DFT-PBEsol predicts that MoZrN2 (space group P-6m2, hexagonal) has a bulk modulus of 304 GPa. DFT-PBEsol predicts that α-magnesium antimonide has a bulk modulus of 45 GPa. In experiments on it, the bulk modulus is 36.4 GPa (resonant ultrasound spectroscopy). PBE+D3 gives Mg2PI (space group R3m) a bulk modulus of 27 GPa. DFT-PBEsol predicts that TiTa (space group Cmmm, orthorhombic) has a bulk modulus of 159 GPa. DFT-PBEsol gives Ti6InAlC2 (space group P4/mmm) a bulk modulus of 161 GPa. DFT-PBEsol gives hcp magnesium a bulk modulus of 38 GPa. Measurements on Mg (P63/mmc) find a bulk modulus of 36 GPa (polycrystal, 293 K). MACE-MPA-0 (machine-learned potential) predicts that ordered Ga0.875Al0.125As0.75Sb0.25 (space group Pm, monoclinic) has a bulk modulus of 57 GPa. DFT-PBEsol gives niobium arsenide (space group I41md, tetragonal) (fixed NbP cell) a bulk modulus of 268 GPa. Experimentally, NbAs (tetragonal, I41md) has a bulk modulus of 179.6 GPa (powder, 300 K, high-pressure XRD). DFT-PBEsol gives B2 ruthenium aluminide (space group Pm-3m, cubic) a bulk modulus of 221 GPa. As measured, RuAl (Pm-3m) has a bulk modulus of 208 GPa. MACE-MPA-0 (machine-learned potential) gives ordered In0.5Al0.5As (space group Amm2, orthorhombic) a bulk modulus of 72 GPa. MACE-MPA-0 (machine-learned potential) predicts that Ta (space group Im-3m) has a bulk modulus of 203 GPa. Experimentally, it has a bulk modulus of 200 GPa. SevenNet-0+D3(BJ) (machine-learned potential) predicts that Cd2MnZnTe4 (space group Cm, monoclinic) has a bulk modulus of 41 GPa.